Computed values

HSEsol predicts that CuInTe2 (space group I-42d) has a V/N of 29.4 A^3/atom. Experiment gives it a volume of 29.33 Å³/atom (diffraction). r²SCAN gives the Al10Rh2Sr(010) surface (space group Cmcm) a surface energy γ of 1.24 J/m².